Simulation summary

Crystal & Symmetry & Case & Theory & Remark & Result & experimental value \\
\hline
BVCGe & R3m & 2D sheet, 2-layer stack & DFT-LDA & - & density of states within about 0.2 eV of the Fermi level 0.499 states/eV per atom & - \\
kyawthuite (bismuth antimonate) & - & - & DFT (PBE) & - & mean distance from Sb to its 6 nearest neighbours 2.013 Å & - \\
ordered W$_{0.5}$Mo$_{0.5}$N & P3m1 & neutral $\mathrm{Vac_{W}}$ defect (site 1 of 2), 32-atom supercell & r2SCAN meta-GGA & - & density of states within about 0.4 eV of the Fermi level 0.330 states/eV per atom & - \\
δ-gallium monoselenide & P6$_{3}$mc & 2D sheet, 3-layer stack & r2SCAN+D3(BJ) & - & hole mass (harmonic mean over directions) 4.299 m_e & - \\
HfSiC2 & R3m & (11-20) surface, 6.6 Å film & DFT (PBE) & - & calculated band gap 0.85 eV & - \\
CaKCO$_{3}$F & P-6m2 & (11-20)-oriented surface, t$_{film}$ = 7.7 Å & DFT-LDA & doubtful: it includes the strain energy of another functional's geometry & surface energy 0.65 J/m2 & - \\
SnVS$_{4}$ & C2/m & 2D sheet, 1 layer thick & PW91 & doubtful: it includes the strain energy of another functional's geometry & energy of formation -0.52 eV/atom & - \\
ordered Hf$_{0.5}$Ti$_{0.5}$WO$_{4}$ & P1 & - & DFT (PBEsol) & - & volume 10.4 Å³/atom & - \\
ordered Al$_{0.5}$In$_{0.5}$Sb$_{0.75}$As$_{0.25}$ & Cmm2 & - & DFT (PBE) & - & volume 31.6 Å³/atom & - \\
ordered ZnS$_{0.2}$Se$_{0.6}$Te$_{0.2}$ & Imm2 & (010)-oriented surface, t$_{film}$ = 8.0 Å & DFT (PBEsol) & - & mean distance to the nearest neighbour 2.385 Å; distance between the film's outermost nuclei 6.911 Å; shortest distance between two atoms 2.261 Å & - \\
Al$_{2}$CS & R3m & (11-20)-oriented surface, t$_{film}$ = 10.4 Å & DFT (PBE) & - & mean distance to the nearest neighbour 2.016 Å; distance between the film's outermost nuclei 9.145 Å; shortest distance between two atoms 1.844 Å & - \\
baddeleyite-type TiO2 & P21/c & (001) surface, 9.9 Å film & HSE06 hybrid DFT & doubtful: the cells may differ in a second way, such as a distortion that only some of them made, so their differences needn't come from the stated change & calculated band gap 4.42 eV & bulk TiO2 (phase not stated): band gap = 3.01 eV \\
HfTiGeSi3 & C2 & (100) surface, 4.3 Å film & DFT (PBEsol) & - & surface energy 1.69 J/m2 & - \\
Zn$_{5}$MgO$_{6}$ & P31m & $\mathrm{Cl_{O}}$ defect (site 2 of 3), 1-in-18 replacement & SCAN & doubtful: it includes the strain energy of another functional's geometry & substitution energy 2.69 eV & - \\
VHfSi$_{4}$ & Amm2 & (010)-oriented surface, t$_{film}$ = 3.6 Å & r2SCAN meta-GGA & - & density of states within about 0.2 eV of the Fermi level 0.949 states/eV per atom & - \\
GaAl$_{5}$N$_{6}$ & P31m & (10-10)-oriented surface, t$_{film}$ = 4.7 Å & DFT-LDA & - & electron affinity 3.69 eV & - \\
α-Sn & Fd-3m & (001) surface, 6.5 Å film, hydrogen-capped & DFT-LDA & - & ionization energy 5.13 eV & - \\
Ta$_{2}$ZrC$_{3}$ & P-3m1 & (10-10)-oriented surface, t$_{film}$ = 5.5 Å & DFT (PBE) & doubtful: it includes the strain energy of another functional's geometry & surface energy 3.75 J/m2 & - \\
wurtzite zinc monosulfide & P6$_{3}$mc & - & r2SCAN meta-GGA & - & volume 19.6 Å³/atom & volume = 19.81 Å³/atom (diffraction) \\
GaBNSb & R3m & zinc atom occupying a boron lattice site, 1-in-7 replacement & DFT-LDA & - & density of states within about 0.4 eV of the Fermi level 0.173 states/eV per atom & - \\
AgPS$_{3}$ & C2/m & (010)-oriented surface, t$_{film}$ = 6.7 Å & LAK & - & electron affinity 3.73 eV & - \\
ordered In$_{0.3}$Ga$_{0.5}$Al$_{0.2}$Sb & Pm & - & PET-OMAD-S (machine-learned potential) & - & energy of formation -0.10 eV/atom & - \\
TiSiC$_{2}$ & R3m & neutral $\mathrm{C_{i}}$ defect, 28-atom supercell & revPBE & - & calculated gap between filled and empty levels 0.071 eV & - \\
chalcopyrite magnesium silicon arsenide & - & (110)-oriented surface, t$_{film}$ = 6.3 Å & DFT (PBE) & - & surface energy 0.62 J/m2 & - \\
aurous iodide (AuI) & P4$_{2}$/ncm & - & DFT-LDA & - & hole mass (harmonic mean over directions) 0.506 m_e & - \\
galena (PbS) & Fm-3m & - & WC & - & volume 25.7 Å³/atom & volume = 25.91 Å³/atom (150 K, diffraction) \\
zinc-blende gallium mononitride & F-43m & - & PBE0 & - & calculated band gap 3.77 eV & band gap = 3.3 eV (zincblende, 0 K) \\
Al2Cu & P-3m1 & neutral Al-on-Cu antisite, 27-atom cell & DFT (PBEsol) & - & density of states within about 0.4 eV of the Fermi level 0.266 states/eV per atom & - \\
Pd$_{3}$Rh$_{2}$Fe$_{5}$ & P4/mmm & - & PW91 & - & net moment 1.73 μB/atom & - \\
ordered Zr$_{0.5}$Ti$_{0.5}$O$_{2}$ & C2/m & (100)-oriented surface, t$_{film}$ = 10.3 Å & DFT (PBEsol) & - & ionization energy 6.06 eV & - \\
Bi$_{2}$In$_{2}$Eu & P-3m1 & - & DFT (PBEsol) & - & volume 31.7 Å³/atom & - \\
Ge$_{2}$Sc$_{2}$Se$_{5}$ & P-3m1 & 2D sheet, 1 layer thick & r2SCAN+rVV10 & - & cleavage energy 0.27 J/m2 & - \\